Within HSE06@PBE, GeSi₅ in P3m1 (biaxial ε_∥ = +1.5%, (0001) plane) is found to have a computed band gap of 1.01 eV. Within TPSS, VTiO₄ in P2₁/c is found to have a computed band gap of 0.00 eV. Within LAK, Ge2ZrTiO6 in I4mm is found to have a computed band gap of 1.99 eV. Rb2SnF6 in P-3m1 was studied in HSE06@PBE, where its computed band gap equals 7.77 eV. HfGe₃O₈ in Amm2 (in the HfZr₃O₈ lattice) was studied in DFT (LDA), where its computed band gap equals 0.00 eV. CoFeAs₂ in Pmn2₁ (biaxial ε_∥ = -2.4%, (001) plane) was studied in DFT-PBE, where its computed band gap equals 0.00 eV. Within DFT-PBE, W₂Mo in I4/mmm (in the NbW₂ lattice) is found to have a computed band gap of 0.00 eV. Within PBEsol0, SnCdO₂ in P4mm is found to have a computed band gap of 1.78 eV. AlGaCu₂O₄ in P3̄m1 was studied in hybrid DFT (HSE06), where its computed band gap equals 2.87 eV. When CuAl0.5Ga0.5O2 (alloy, R-3m) is measured, the band gap is 2.84 eV (optical absorption). Hg₂Cd₂STe₃ in Pm (biaxial ε_∥ = +1.2%, (100) plane) was studied in PBE+D3(BJ), where its computed band gap equals 0.00 eV. V₃W₂C₅ in I4̄m2 (in the W₂Si₃C₅ lattice) was studied in SCAN, where its computed band gap equals 0.00 eV. GeSi₅N₈ in Pm (biaxial ε_∥ = -2%, (010) plane) was studied in HSE06+D3(BJ), where its computed band gap equals 5.36 eV. ScGe2SbSe5 in P3m1 (+3% uniaxial strain along [1-100]) was studied in hybrid DFT (HSE06), where its computed band gap equals 0.97 eV. K3In3Bi2 in P-6m2 (on the lattice of K3Na3Bi2) was studied in HSE06+D4, where its computed band gap equals 0.00 eV. h-MgO in P63/mmc (+2.25% uniaxial strain along [0001]) was studied in DFT (r2SCAN), where its computed band gap equals 3.77 eV. In experiments on unstrained MgO (Fm-3m), the band gap is 7.77 eV (reflectance). Within DFT (r2SCAN), CoO in R3m is found to have a computed band gap of 0.53 eV. Within PBEsol0, wurtzite HgTe (remark: doubtful: the k-mesh, or the interpolation on it, may be too coarse) is found to have a computed band gap of 0.62 eV. Experimentally, HgTe (F-43m) has a band gap of 0.0 eV (300 K). Within DFT-PBEsol, gamma-AlLiO₂ (+1% biaxial (001) strain at constant perpendicular cell length) is found to have a computed band gap of 4.52 eV. Within PBE+D3(BJ), ZrHf₂S₆ in P3̄m1 (+1.5% uniaxial strain parallel to [11̄00]) is found to have a computed band gap of 0.74 eV. Within TPSS, Pt3Ge3BC in Amm2 is found to have a computed band gap of 0.00 eV. Within GW (G₀W₀@PBEsol), CaF₂ in P4₂/mnm (biaxial ε_∥ = +1.2%, (001) plane) is found to have a computed band gap of 10.31 eV. When unstrained CaF2 (Fm-3m) is measured, the band gap is 12.2 eV. Hf₂CaBaO₆ in P4/mmm (pressure: 3 GPa) was studied in HSE06@PBE, where its computed band gap equals 5.42 eV. Within LAK, CrMoO₆ in Amm2 (biaxial ε_∥ = +0.75%, (001) plane) is found to have a computed band gap of 1.73 eV. Within HSE03, ZrSn₄Ge₃ in P3m1 (remark: doubtful: the step to a band edge, which was taken from another method's bands, may not hold here) is found to have a computed band gap of 0.35 eV. TiSrO₃ in R3m was studied in GW (G₀W₀@PBE), where its computed band gap equals 3.47 eV. As measured, TiSrO3 (perovskite) has a band gap of 3.2 eV (indirect, approximate). SiSn in P6₃mc (+1% uniaxial strain parallel to [11̄00]) was studied in DFT-PBEsol, where its computed band gap equals 0.00 eV. Within hybrid DFT (HSE06), W2MoSi6 in C222 (+2% biaxial strain in the (001) plane) is found to have a computed band gap of 0.31 eV. KSnSb in P63mc was studied in GW (G₀W₀@PBE), where its computed band gap equals 0.43 eV. As measured, KSnSb (P63mc) has a band gap of 0.54 eV (powder, diffuse reflectance). ScGaN2 in P-3m1 (on the lattice of ScInN2) was studied in DFT-PBE, where its computed band gap equals 0.44 eV. Within DFT (r2SCAN), wurtzite MgTe in P6₃mc (-4.5% biaxial (0001) strain at constant perpendicular cell length) is found to have a computed band gap of 3.34 eV. Experimentally, unstrained MgTe (β, wurtzite, P63mc) has a band gap of 3.49 eV (direct). HfNbNO3 in P21 (-1.5% biaxial strain in the (001) plane) was studied in hybrid DFT (HSE06), where its computed band gap equals 3.75 eV. Within DFT-PBE, ZnCoO₂ in R3̄m (relaxed from R3̄m) is found to have a computed band gap of 0.00 eV.